Compound  Space group  Case  Theory  Remark  Result  measured
Ti₃HfSi₃Ge  Pm  -  PET-OMat-S (machine-learned potential)  -  GH 84.87 GPa; Hill Young's modulus EH 212.3 GPa  -
alpha-Fe  -  -  MACE-MPA-0 (machine-learned potential)  -  mean atomic volume 12 A^3/atom  volume 11.77 Å³/atom (300 K, diffraction)
AgSrSeH  P4/nmm  -  PBEsol  -  average electron effective mass 0.18 mₑ  -
Mg₄GeSiO₈  P3m1  [0001] axis strained uniaxially by -0.8%  r2SCAN  -  mean atomic volume 11 A^3/atom  -
Bi₂Te₂S  R3̄m  biaxially strained by -0.8% in the (0001) plane  GW (G0W0@PBE)  -  calculated band gap 0.4 eV  unstrained Bi2Te2S (R-3m): band gap 0.22 eV (polycrystal, from the Seebeck coefficient against temperature)
La5YO9  R3  +2.4% biaxial strain in the (0001) plane  PBE  -  lattice strain perpendicular to the (0001) planes -2.882 %  -
Hf₂WNbO₈  Cm  lattice parameters set to NbWTi₂O₈ values  PBEsol  -  density of states N(E) averaged over approximately EF ± 0.4 eV 0.181 states/eV per atom  -
GeReS2Se2  P3m1  on the lattice of SnReS2Se2  rev-vdW-DF2  -  mean nearest-neighbour (NN) spacing 2.498 Å; average distance from the Ge site to its 6 nearest neighbors 2.538 Å  -
Sc2GaAlO6  Cm  at 7.5 GPa  PBE0  -  calculated smallest valence-to-conduction band gap at the same k-point 6.534 eV  -
SiGe₅P₈  Pm  external pressure of 1.5 GPa  PBEsol  -  mean atomic volume 22 A^3/atom  -
HgI  F4̄3m  -  LDA  -  mean atomic volume 41 A^3/atom  HgI (I4/mmm): volume 35.39 Å³/atom (diffraction)
VZrHfSe₆  -  2D slab, both in-plane lattice constants changed by +0.5%  PW91  doubtful  vacuum work function 5.5 eV  -
WHfC₂  P4/mmm  -  PBE  -  E_f -0.4 eV/atom  -
SnSi₅  I4̄m2  [100] axis strained uniaxially by -2.4%  PBEsol  -  c 17.06 Å; ρ 3.284 g/cc; mean nearest-neighbour (NN) spacing 2.389 Å; shortest Sn nearest-neighbour distance 2.532 Å; maximum distance from Sn to its first-shell neighbors 2.542 Å; mean strain normal to the load axis 0.535 %  -
YC₂  I4/mmm  -  PBEsol  -  density of states N(E) averaged over approximately EF ± 0.2 eV 0.394 states/eV per atom; Fermi-surface average of vF 5.944 10⁵ m/s  -
TaLiO₃  P4/mbm  -  PET-MAD-S 1.6 (machine-learned potential)  -  ΔE relative to R3c 109.0 meV per atom  -
Mn2Ni4MgGa  R-3m  -  MACE-MPA-0 (machine-learned potential)  without LO-TO splitting  ω_max(Γ) 325 cm-1  -
α-LiH2N  I-4  -4.5% biaxial strain in the (110) plane, other dimensions held  r2SCAN  doubtful: two programs disagree under PBEsol  orientationally averaged effective hole mass (harmonic average) 4.318 mₑ  -
LiF  F-43m  at 6 GPa  GW (G0W0@PBE)  -  calculated smallest valence-to-conduction band gap at the same k-point 12.66 eV  LiF (Fm-3m) at ambient pressure: band gap 13.6 eV (direct)
ScRuBi₂O₆  P4/mmm  external pressure of 8 GPa  r2SCAN  -  density of states N(E) averaged over approximately EF ± 0.2 eV 0.270 states/eV per atom; spin polarization around the Fermi energy -63.40 %; maximum site-projected spin moment 0.774 μ_B  -
Zn₄SSe₃  Pm  -  r2SCAN  -  calculated smallest valence-to-conduction band gap at the same k-point 2.079 eV  -
GaAl₅N₆  P31m  -  GW (G0W0@PBE)  -  calculated band gap 5.3 eV  -
4H-SiC  -  initialized in the P63mc phase  GFN1-xTB (tight binding)  -  elastic tensor component C33 454.7 GPa; elastic tensor component C44 114.0 GPa; Hill-averaged Poisson ratio 0.229; Vickers hardness HV from an empirical formula 20.39 GPa; vL (polycrystal) 11.41 km/s; S-wave velocity of the polycrystalline material 6.768 km/s  C33 565 GPa (hexagonal (4H, 6H), single crystal, one value given for both 4H and 6H), C44 163 GPa (4H, 300 K), Poisson's ratio 0.14 (4H), Knoop hardness 24.47 GPa (4-layer polytype, ceramic, 300 g load, mixed 4H/6H, powder with 0.22 wt% O), longitudinal speed of sound 13.5 km/s (4H); SiC (phase not stated): transverse speed of sound 7700 m/s (ceramic, hot-pressed)
V₃MoO₈  Cm  external pressure of 12 GPa  r2SCAN  -  mean atomic volume 11 A^3/atom  -
NbW2MoS8  P3m1  -  r2SCAN+rVV10  doubtful: it includes the strain energy of another functional's geometry  E_f -1.1 eV/atom  -
InGaAl2S6  Pm  -  PBEsol  -  ρ 3.147 g/cc; mean nearest-neighbour (NN) spacing 2.258 Å; cell length a 5.806 Å; b-axis length 3.661 Å; c 10.70 Å; angle between the a and c axes of the conventional cell 90.30 °  -
Pt2NCl  P42  +1.5% biaxial strain in the (001) plane  PBE  -  density of states N(E) averaged over approximately EF ± 0.4 eV 0.620 states/eV per atom; strain energy 3.031 meV per atom  -
Al₂LaGe₂  P3̄m1  -  PBE  -  E_f -0.5 eV/atom  -
Sn₃SiSe₈  Immm  -  PBE  -  density of states N(E) averaged over approximately EF ± 0.4 eV 0.365 states/eV per atom  -
Ga₂SeS  R3m  -  LDA  -  E_f -0.7 eV/atom  -
alpha-Cr  -  -  PBEsol  doubtful  elastic tensor component C44 95.12 GPa; Hill-averaged Poisson ratio 0.307; vL (polycrystal) 7.654 km/s; S-wave velocity of the polycrystalline material 4.037 km/s; elastic-constant Debye temperature TD 603.8 K  C44 99 GPa (bcc, 298 K), Poisson's ratio 0.21 (isotropic), longitudinal speed of sound 6850 m/s (A2 (bcc), 323 K), transverse speed of sound 4.005 km/s (polycrystal, 293 K), Debye temperature 630 K (calorimetric, low-temperature limit)
BaCo2As2  I4/mmm  +3% biaxial strain in the (001) plane  PBEsol  -  mean atomic volume 19 A^3/atom  -